When La2NbAsO8 in I-4m2, no. 119 (+2% biaxial strain in the (100) plane) is calculated with DFT (r2SCAN), the elastic strain energy is 10.07 meV per atom and the mean in-plane stress (negative in compression) is 4.888 GPa.
Experimentally, Cs2NaLuCl6 (Fm-3m) has a formation enthalpy of -2390 kJ/mol (ideal cryolite (elpasolite), cubic, single crystal, 298 K, solution calorimetry with thermochemical cycle). We ran LAK on Cs2NaLuCl6 double perovskite in Fm-3m (remark: doubtful: it includes the strain energy of another functional's geometry) and found that its formation energy from the elements is -2.53 eV/atom.
We ran PET-MAD-S 1.6 (machine-learned potential) on cubic perovskite BaMoO3 (+2.4% biaxial strain in the (001) plane) and found that its average volume per atom is 13.6 Å³/atom.
We ran DFT (r2SCAN) on Ga8PAs6Sb in R3m and found that its lowest optical-branch frequency at the BZ center (negative for an imaginary mode) is 31.32 cm⁻¹, its orientation-averaged phonon thermal conductivity at 300 K is 23.40 W m-1 K-1, its κ_L (⊥ c, 300 K) is 26.81 W m-1 K-1, its c-axis phonon thermal conductivity κ_ph at T = 300 K is 16.59 W m-1 K-1 and its mean phonon thermal conductivity κ_ph at 300 K, excluding phonon-isotope scattering is 23.91 W m-1 K-1.
When RhCo7 in Fm-3m, no. 225 (on the lattice of RhCu7) is calculated with DFT (PBEsol) (remark: without LO-TO splitting), the maximum zone-center phonon frequency (no LO-TO splitting) is 219 cm⁻¹.
When Hg2InAlI4 in P1 is calculated with DFT (r2SCAN), the calculated direct gap E_g,dir is 2.404 eV.
We ran DFT (PBEsol) on delafossite AgGaO2 in R-3m, no. 166 (+1% uniaxial strain along [11-20]) and found that its lowest optical-branch frequency at the BZ center (negative for an imaginary mode) is 84.29 cm⁻¹.
We ran DFT (r2SCAN) on BaYZn4 in Immm, no. 71 and found that its average volume per atom is 23.8 Å³/atom.